We ran DFT-PBEsol on MgCuO₂ [P6̄m2] (P3m1-type order, 50% pairs of dissimilar atoms) and found that its density is 4.612 g/cm³ and its mean distance to the nearest neighbour is 2.007 Å.
We ran DFT-PBEsol on K₂LiBiI₆ [Fm3̄m] and found that its density is 4.252 g/cm³, its mean distance to the nearest neighbour is 3.155 Å, its lattice constant a is 11.81 Å and its mean distance from the Li site to its 6 nearest neighbours is 2.881 Å.
We ran PET-OMAD-S (machine-learned potential) on Sn2GeSi [P-4m2] (-1% uniaxial strain along [110]) and found that its volume is 28 Å³/atom.
When RuTaO₄ [Cmmm] is calculated with DFT-PBE, the magnetic moment is 0.2 μB/atom.
We ran DFT-PBE on ZrTaSi₂ [Pmmm] (remark: doubtful: it includes the strain energy of another functional's geometry) and found that its formation energy is -0.4 eV/atom.
We ran Stillinger-Weber (force field) on Cd4S3Se [Pmm2] (+1.6% biaxial strain in the (001) plane) and found that its volume is 26 Å³/atom.
When Ge₃Hf₃N₈ [Cc] is calculated with SevenNet-0 (machine-learned potential), the shear modulus (Hill average) is 43.74 GPa, the Young's modulus (Hill average) is 116.2 GPa, the Poisson's ratio (Hill average) is 0.329, the longitudinal speed of sound in a polycrystal is 4.950 km/s, the transverse speed of sound in a polycrystal is 2.501 km/s and the elastic Debye temperature is 341.0 K.
We ran DFT-PBEsol on PtAu [P4/mmm] (+1% biaxial strain in the (110) plane, other dimensions held) and found that its computed band gap is 0.0 eV. Experimentally, unstrained Au0.5Pt0.5 (alloy) has a band gap of 0 eV (metallic, no gap).
When Li₂NiZrS₄ [P2/m] is calculated with rSCAN (remark: doubtful: it includes the strain energy of another functional's geometry), the formation energy is -1.3 eV/atom.
We ran DFT-PBEsol on indium gallium zinc oxide [R3m] ((0001)-plane biaxial strain: +2%) and found that its energy relative to the unstrained cell is 7.304 meV/atom and its mean in-plane stress, positive in tension is 4.828 GPa.
When La₂FeAlO₆ [P4/mmm] is calculated with DFT (r2SCAN), the density of states within about 0.2 eV of the Fermi level is 0.095 states/eV per atom and the spin polarisation near the Fermi level is -37.28 %.
We ran DFT (r2SCAN) on NiAuSn₈ [C222] and found that its density of states within about 0.2 eV of the Fermi level is 0.384 states/eV per atom.
We ran DFT-PBEsol on GaAl [C2/m] (+1% biaxial strain in the (001) plane) and found that its volume is 17 Å³/atom.
When PtNi₃ [R3̄m] (opposite spins on successive (112̄0) layers) is calculated with DFT-PBEsol, the volume is 12 Å³/atom.
When Si2CSn [Pmm2] (at 5 GPa) is calculated with DFT-PBEsol, the density of states within about 0.2 eV of the Fermi level is 0.240 states/eV per atom and the mean Fermi velocity is 8.565 10⁵ m/s.
When La2SSe2 [P-6m2] (-1.5% biaxial strain in the (10-10) plane, other dimensions held) is calculated with PBE+D4, the energy relative to the unstrained cell is 5.537 meV/atom and the mean in-plane stress, positive in tension is -1.786 GPa.
When Sn₅MgS₆ [P4mm] is calculated with r²SCAN+rVV10, the density is 4.488 g/cm³, the mean distance to the nearest neighbour is 2.645 Å, the lattice constant a is 4.865 Å, the lattice constant c is 12.67 Å and the mean distance from the S site to its 4 nearest neighbours is 2.675 Å.
We ran PET-OMAD-S (machine-learned potential) on InB3Al2N6 [P3m1] and found that its lowest optical phonon at the zone centre (negative if imaginary) is 83.15 cm⁻¹.
When a sheet of In3GaSe3S (+1.2% biaxial strain in its plane) is calculated with DFT (LDA), the ionization potential is 6.2 eV.
We ran DFT-PBE on MnSnNP [P3m1] (uniaxial ε_[11̄00] = +1%, ε_⊥ = 0) and found that its magnetic moment is 0.6 μB/atom.
When La₃CoNi₂ [Pnma] is calculated with DFT-PBE, the lattice constant a is 22.26 Å, the lattice constant b is 4.085 Å and the lattice constant c is 5.936 Å.
We ran SevenNet-l3i5 (machine-learned potential) on Mg₂SO₄ [P2/c] and found that its bulk modulus is 33 GPa.
When Rb₂PdC₂ [P3̄m1] is calculated with DFT-PBE, the volume is 27 Å³/atom. When Rb2PdC2 (P-3m1) is measured, the volume is 26.30 Å³/atom (diffraction).
We ran r²SCAN+rVV10 on spinel trichromium tetroxide [Fd3̄m] (external pressure of 8 GPa) and found that its density of states within about 0.4 eV of the Fermi level is 0.327 states/eV per atom, its spin polarisation near the Fermi level is -100 % and its largest spin moment on one atom is 3.360 μB.
When a sheet of NiO8I2 is calculated with DFT-PBEsol, the magnetic moment is 0.2 μB/atom.
When Ti₂ZnSn [Pmmm] (external pressure of 1.5 GPa) is calculated with DFT-PBEsol, the computed band gap is 0.0 eV.
We ran DFT-PBE on ZrZn₂ [Fd3̄m] (at the lattice parameters of ZrFe₂) and found that its computed band gap is 0.0 eV. In the lab, unstrained ZrZn2 (Fd-3m) shows a band gap of 0 eV (a metal, no gap).
We ran SevenNet-l3i5 (machine-learned potential) on Fe3Co3Pd2Ni4 [Cm] and found that its volume is 12 Å³/atom.
We ran DFT-PBE on manganese(II) selenide [Fm3̄m] (at the lattice parameters of MnS) and found that its mean distance to the nearest neighbour is 2.554 Å and its mean distance from the Se site to its 6 nearest neighbours is 2.554 Å.
When Cu2InGaO4 [P-3m1] is calculated with DFT-PBEsol, the bulk modulus is 146 GPa.
When NbBi [I4₁md] is calculated with DFT (LDA), the volume is 22 Å³/atom.
We ran PET-MAD-S 1.6 (machine-learned potential) on PbHg₃Zn₂S₆ [P3m1] and found that its formation energy is -0.5 eV/atom.